[HSE06] Cl2Rb (I4/mmm, #139), (1 0 0)-oriented surface, t_film = 9.0 Å: calculated band gap = 3.56 eV
[HISS] MgS3Sr2 (P-3m1, #164), (10-10)-oriented surface, t_film = 7.0 Å: calculated band gap = 3.42 eV
[HSE06] BiSn2Sr2, (110) surface slab, ca. 9 Å thick, in the ordered crystal's own setting, outermost Sn sites occupied by Cd: calculated band gap = 0.00 eV
[PBEsol] AlNb5 (Cmmm, #65), (0 1 0)-oriented surface, t_film = 6.8 Å: calculated band gap = 0.00 eV
[HSE06] La2IrRhB2N2 (P-4m2): calculated band gap = 0.00 eV
[HSEsol] MoN8U2W (I4/mmm, #139): calculated band gap = 0.00 eV
[HSE06] L21 AlHfNi2, (1 1 0)-oriented surface, t_film = 10.6 Å: calculated band gap = 0.00 eV [observed: bulk AlHfNi2 (Fm-3m): band gap 0 eV (a metal, no gap)]
[HSE06] LaRhSi (P213, #198): calculated band gap = 0.00 eV [observed: band gap 0 eV (cubic, a metal, no gap)]